Benchmark for kieserite-type FeSO4·H2O

Volume
- calculated, HSE06 hybrid DFT: 10.44 Å³/atom
- calculated, revPBE: 11.22 Å³/atom
- calculated, MS2: 10.24 Å³/atom
- calculated, GGA-PBEsol: 10.07 Å³/atom
- calculated, rVV10: 10.23 Å³/atom
- calculated, PBE0: 10.42 Å³/atom
- calculated, optB86b-vdW: 10.08 Å³/atom
- calculated, B3LYP: 10.74 Å³/atom
- calculated, r2SCANh: 10.1 Å³/atom
- calculated, r2SCAN+rVV10: 9.87 Å³/atom
- calculated, DFT-LDA: 9.44 Å³/atom
- calculated, r2SCAN meta-GGA: 10.13 Å³/atom
- calculated, GGA-PBE: 10.68 Å³/atom
- calculated, optB88-vdW: 10.15 Å³/atom
- experiment: 10.12 Å³/atom (298 K, diffraction)
- experiment: 10.12 Å³/atom (diffraction)

Density
- calculated, r2SCAN meta-GGA: 3.09 g/cm³
- calculated, GGA-PBEsol: 3.11 g/cm³
- calculated, r2SCAN+U: 3.07 g/cm³
- experiment: 3 g/cm³ (szomolnokite)
- experiment: 3.05 g/cm³ (szomolnokite, X-ray density)
- experiment: 2.97 g/cm³ (monoclinic)
- experiment: 3.08 g/cm³ (szomolnokite, X-ray density from cell)

Formation energy
- calculated, GGA-PBE: -1.164 eV/atom
- calculated, vdW-DF-cx: -1.202 eV/atom
- calculated, GGA-PBEsol: -1.24 eV/atom
- calculated, PBE0: -1.428 eV/atom
- calculated, DFT-LDA: -1.421 eV/atom
- calculated, MS2: -1.233 eV/atom
- calculated, rVV10: -1.234 eV/atom
- calculated, r2SCAN+rVV10: -1.391 eV/atom
- calculated, r2SCAN meta-GGA: -1.354 eV/atom
- calculated, HSEsol: -1.49 eV/atom
- calculated, LAK: -1.416 eV/atom
- calculated, optB88-vdW: -1.254 eV/atom
- calculated, HSE06 hybrid DFT: -1.424 eV/atom
- calculated, r2SCAN+D4: -1.389 eV/atom
- experiment: -1243 kJ/mol for FeH2SO5, or -1.432 eV/atom (formation enthalpy, 298.15 K, compiled experimental value)
- experiment: -1243.7 kJ/mol for FeSO4(H2O), or -1.4322 eV/atom (formation enthalpy, 298 K)

Néel temperature
- calculated, r2SCAN+U: 21 K
- experiment: 29.6 K (szomolnokite, magnetic order-disorder transition, Mössbauer spectroscopy)

Highest zone-center phonon (calculated without LO-TO splitting)
- calculated, r2SCAN+U: 3429 cm⁻¹
- experiment: 3368 cm⁻¹ (powder, 295 K, Raman)
- experiment: 3391 cm⁻¹ (powder, 295 K, FTIR transmission in KBr)

Bulk modulus
- calculated, HSE06 hybrid DFT: 47.9 GPa
- calculated, GGA-PBE: 45.1 GPa
- calculated, DFT-LDA: 66.4 GPa
- calculated, RPBE: 37.5 GPa
- calculated, RPBE, Reuss's bound, as under hydrostatic pressure: 35.6 GPa
- calculated, rVV10, Reuss's bound, as under hydrostatic pressure: 50.1 GPa
- calculated, r2SCAN+U, Reuss's bound, as under hydrostatic pressure: 47 GPa
- calculated, GGA-PBEsol: 52 GPa
- calculated, HSEsol: 53.4 GPa
- calculated, MS2: 48.9 GPa
- calculated, PBE+U: 45.3 GPa
- calculated, PBE0: 48.1 GPa
- calculated, r2SCAN meta-GGA: 50.8 GPa
- calculated, r2SCAN0, Reuss's bound, as under hydrostatic pressure: 47.5 GPa
- experiment: 45.2 GPa (high-pressure XRD)
- experiment: 45 GPa (high-pressure diffraction)